Computed values

When Ge2Sc2Te5 [P-3m1, trigonal] is calculated with rVV10, the calculated widest band gap in the vicinity of the Fermi level is 0.726 eV and the calculated energy of the lowest unoccupied state relative to the highest occupied state is 0.726 eV.
When a neutral P vacancy (site 3 of 5) in Ga6P5As [P3m1] (36-atom cell) is calculated with DFT (LDA) (remark: doubtful), the net spin magnetization integrated over the cell is 0.434 μ_B and the largest on-site spin moment is 0.086 μ_B.
When the (0 0 1) surface plane of griceite (LiF) (10.0 Å thick film) is calculated with DFT-PBEsol, the EA is 0.72 eV. When LiF (Fm-3m) is measured, the electron affinity is 1 eV (nanostructure, 15 nm nanocrystalline film on Si(001), not epitaxial, (e).
When the (11-20) surface plane of ferroelectric NbLiO3 [R3c, rhombohedral] (10.4 Å thick film) is calculated with HSE06@PBE, the calculated min. direct gap is 5.037 eV. In the lab, bulk NbLiO3 (R3c) shows a smallest direct gap of 4.12 eV (optical absorption).
We ran DFT-PBEsol on Hf3TiO8 [C222] and found that its mean electronic dielectric constant ε∞ is 4.693 and its static refractive index n(0) averaged over directions is 2.166.
We ran DFT-PBEsol on a neutral tantalum-on-tungsten antisite (site 1 of 3) in TaW3Se8 (tantalum tungsten selenide) [Pmm2, orthorhombic] (pure-element reservoirs, 24-atom supercell) (remark: doubtful: it includes the strain energy of another functional's geometry) and found that its E_f is -0.75 eV.
We ran DFT-PBE on the (110) surface of CoNi4Al5 [P4/m] (13.7 Å film) and found that its calculated band-gap energy is 0.00 eV.
When K8TiPbO8 [P1] is calculated with DFT-PBEsol, the cell volume per atom is 19.7 Å^3/atom.